First-principles data

[PBE] Ni₃In(111) slab (space group Pm3̄m, #221), 4.3 Å film: calculated bandgap = 0.00 eV [expt.: bulk Ni3In (P63/mmc): band gap 0 eV (a metal, no gap)]
[r2SCAN] BaSrNb₂O₆ (space group Fm3̄m, #225): calculated bandgap = 0.00 eV
[rev-vdW-DF2] AuTlI4 (space group P21/c) (remark: doubtful: the gap is so narrow that the bands may be crossed or inverted): calculated bandgap = 0.14 eV
[PBEsol] GaAl2As3 (space group Imm2), (010) surface, 12.1 Å film: calculated bandgap = 0.95 eV
[PBE0] PbCl2-type ThS2 (space group Pnma): calculated bandgap = 2.29 eV
[HSE06@PBE] rutile magnesium fluoride(100) slab (space group P4₂/mnm, #136), 9.4 Å film: calculated bandgap = 8.60 eV [expt.: bulk MgF2 (P42/mnm): band gap 12.4 eV (reflectance)]
[PBEsol] monoclinic lithium sulphate: calculated bandgap = 6.13 eV
[PBE0] SnSi₂(101) slab (space group I4₁/amd, #141), 12.0 Å film, hydrogen-capped: calculated bandgap = 1.86 eV
[HSE06] α-Sr₂VO₄: calculated bandgap = 0.00 eV [expt.: Sr2VO4 (I4/mmm): band gap 0.2 eV (film, optical conductivity)]
[HSE06@PBE] cubic BZO: calculated bandgap = 5.06 eV [expt.: band gap 5.3 eV (cubic perovskite)]
[WC] YScN₂(110) slab (space group P4/mmm, #123), 7.1 Å film (remark: doubtful: the gap is so narrow that the bands may be crossed or inverted): calculated bandgap = 0.09 eV
[HSEsol] HfZrSn2Si4O16 (space group P-4m2): calculated bandgap = 4.17 eV
[r2SCAN] 1T-titanium diselenide, sheet, 2 layers: calculated bandgap = 0.00 eV [expt.: TiSe2 (normal phase, 2 trilayers, P-3m1): band gap 0.05 eV (few layers, film, 2 layers, 300 K, ARPES lineshape fitting)]
[PBE] GeO2, (001) film, about 7 Å thick, with Sn for the outermost Ge: calculated bandgap = 0.00 eV
[HSE03] Sb2STe2 (space group R3m) (remark: doubtful: the k-points may have missed a band edge, or a crossing of bands): calculated bandgap = 0.56 eV
[r2SCAN] L12 Pd3Sn (space group Pm-3m), (111) surface, 6.9 Å film: calculated bandgap = 0.00 eV